First-principles data

Crystal & Symmetry & System & Method & Remark & Result & experiment \\
\hline
magnesium metavanadate (MgV2O6) & C2/m & - & PET-OMAD-S (machine-learned potential) & - & volume 13.1 Å³ per atom & volume = 11.28 Å³/atom (diffraction) \\
ZnHg5Te6 & P31m & - & PBEsol & - & volume 33.4 Å³ per atom & - \\
Cd2OSe & Cmc21 & (100) surface, 9.3 Å film & BEEF-vdW & - & electron affinity 4.95 eV & - \\
Hf2Au3 (110) & I4/mmm & 9.8 Å thick layer & r2SCAN & - & density of states within about 0.2 eV of the Fermi level 0.501 states/eV per atom & - \\
Sn2Ge3SeTe4 & Cm & neutral Ge-on-Te antisite (site 4 of 4), 30-atom cell, from the pure elements & PET-OMat-S (machine-learned potential) & doubtful: it includes the strain energy of another functional's geometry & defect formation energy 1.22 eV & - \\
MgZnSSe & P63mc & neutral Mg vacancy, 32-atom cell & optB88-vdW & doubtful: the moment doesn't fit the electron count, so bands are partly filled on this k-mesh & net spin moment of the cell 1.448 μB; largest spin moment on one atom 0.294 μB & - \\
copper pyroarsenate (Cu2As2O7) & C2/c & nitrogen on the oxygen site (N_O) (site 1 of 4), site fraction 1/28 & PBEsol+DMFT & not the ground state; doubtful: the run may have ended in a false, metastable or unconverged electronic or spin state & largest lasting moment of a d shell in the paramagnet 0.969 μB; largest instantaneous moment of a d shell 1.043 μB & - \\
La4AuBr5 (010) & C2/m & 4.1 Å thick layer & r2SCAN & doubtful: the gap is so narrow that the bands may be crossed or inverted & calculated band gap 0.02 eV & - \\